DFT results

Y2CoIn8 (space group P4/mmm) by GAM → electronic density of states near the Fermi level (within about 0.4 eV) 0.457 states/eV per atom
Ta2WN3 (space group P3) by DFT-PBEsol → electronic density of states near the Fermi level (within about 0.4 eV) 0.431 states/eV per atom
Ag12In3Sn (space group P4/mmm) by WC → electronic density of states near the Fermi level (within about 0.4 eV) 0.303 states/eV per atom
Pd5Ni7 (space group Cmmm) by DFT-PBEsol → electronic density of states near the Fermi level (within about 0.4 eV) 1.488 states/eV per atom, spin polarization ratio near the Fermi energy -59.68 %, Hill-averaged shear modulus G_H 75.70 GPa, Young's modulus E in the Hill approximation 202.9 GPa, largest local spin magnetic moment μ_spin 0.796 μB, Poisson's ratio (Voigt–Reuss–Hill average) 0.341
KCoAu3C6N6 (space group P312) by DFT-PBEsol (remark: doubtful: the run may have ended in a false, metastable or unconverged electronic or spin state) → electronic density of states near the Fermi level (within about 0.4 eV) 0.167 states/eV per atom, spin polarization ratio near the Fermi energy 98.47 %, largest local spin magnetic moment μ_spin 0.839 μB
In2B4PSb5 (space group P3m1), -1.5% biaxial strain in the (0001) plane by DFT-PBEsol → electronic density of states near the Fermi level (within about 0.4 eV) 0.321 states/eV per atom
Ru4Rh2NiAl7 (space group C2/m) by DFT-HSE06 → electronic density of states near the Fermi level (within about 0.4 eV) 0.198 states/eV per atom
Ag3CuBr8 (space group R-3m), at 2 GPa by DFT-PBEsol → electronic density of states near the Fermi level (within about 0.4 eV) 0.797 states/eV per atom
LuScNb2Si2 (space group Ima2) by DFT-PBEsol → electronic density of states near the Fermi level (within about 0.4 eV) 0.722 states/eV per atom, Hill-averaged shear modulus G_H 60.75 GPa, Young's modulus E in the Hill approximation 156.4 GPa, maximum zone-centre phonon frequency ω_max of the modelled cell 337.0 1/cm, Poisson's ratio (Voigt–Reuss–Hill average) 0.287, polycrystalline P-wave velocity 5.438 km s⁻¹
TiCo6Ge6 (space group P6/mmm), -0.75% uniaxial strain along [0001] by TPSS → electronic density of states near the Fermi level (within about 0.4 eV) 0.702 states/eV per atom
FeRu2 (space group I4/mmm) by GAM → electronic density of states near the Fermi level (within about 0.4 eV) 1.094 states/eV per atom, largest local spin magnetic moment μ_spin 2.982 μB
GeH2 (space group Pnma) by DFT-PBEsol → electronic density of states near the Fermi level (within about 0.4 eV) 0.063 states/eV per atom
Fe5GaAl2 (space group I4/mmm) by DFT-r2SCAN (remark: doubtful: it relaxed to a cell whose proportions differ from the given one's by over 8%) → electronic density of states near the Fermi level (within about 0.4 eV) 0.655 states/eV per atom, spin polarization ratio near the Fermi energy -43.56 %, largest local spin magnetic moment μ_spin 2.726 μB
NbWAl6 (space group Cmmm) by DFT-r2SCAN → electronic density of states near the Fermi level (within about 0.4 eV) 0.326 states/eV per atom
WV3O8 (space group Cmmm), -1% biaxial strain in the (001) plane by DFT-PBEsol → electronic density of states near the Fermi level (within about 0.4 eV) 0.495 states/eV per atom, spin polarization ratio near the Fermi energy 57.03 %, largest local spin magnetic moment μ_spin 1.442 μB, strain energy 2.802 meV atom⁻¹, average in-plane stress (σ_xx + σ_yy)/2 (tensile > 0) -4.168 GPa
MoFeGa (space group Imm2), spins parallel by DFT-r2SCAN → electronic density of states near the Fermi level (within about 0.4 eV) 0.653 states/eV per atom, spin polarization ratio near the Fermi energy -11.91 %, largest local spin magnetic moment μ_spin 2.129 μB
Sc2Co9Ga (space group P4/mmm) by DFT (LDA) → electronic density of states near the Fermi level (within about 0.4 eV) 1.537 states/eV per atom, spin polarization ratio near the Fermi energy -56.15 %, largest local spin magnetic moment μ_spin 1.494 μB
Ti3V3MoNi (space group R-3) by SOGGA → electronic density of states near the Fermi level (within about 0.4 eV) 1.251 states/eV per atom
FeNi9Cu2 (space group P4/mmm) by DFT-r2SCAN → electronic density of states near the Fermi level (within about 0.4 eV) 0.892 states/eV per atom, spin polarization ratio near the Fermi energy -64.76 %, largest local spin magnetic moment μ_spin 3.122 μB
Nb3Co4Ge4 (space group Immm) by vdW-DF → electronic density of states near the Fermi level (within about 0.4 eV) 0.720 states/eV per atom
Ti3AlC2 (space group P63/mmc) by DFT-PBEsol → electronic density of states near the Fermi level (within about 0.4 eV) 0.323 states/eV per atom
FeCoAl2 (space group P4/mmm), P4/mmm order with 67% unlike pairs by DFT (LDA) → electronic density of states near the Fermi level (within about 0.4 eV) 0.805 states/eV per atom, spin polarization ratio near the Fermi energy -24.63 %, largest local spin magnetic moment μ_spin 0.393 μB, MAE per atom (> 0 for easy axis) 0.014 meV atom⁻¹, K_u 0.201 MJ/m³, M_orb for the most magnetic atomic species 0.035 μB
ZrSnSi6C4Ge4 (space group Amm2) by DFT-PBEsol → electronic density of states near the Fermi level (within about 0.4 eV) 0.267 states/eV per atom
ScFeGe (space group I4/mmm), spins alternating (001) planes by DFT-r2SCAN (remark: doubtful: it relaxed to a cell whose proportions differ from the given one's by over 8%) → electronic density of states near the Fermi level (within about 0.4 eV) 0.729 states/eV per atom, largest local spin magnetic moment μ_spin 2.804 μB, ΔE relative to the FM-initialized calculation 0.59 meV per Fe atom; vs experiment: ScFeGe (hexagonal Fe2P-type, P-62m): ordered moment = 0.53 μB (single crystal, for Fe, 4 K, single-crystal neutron diffraction)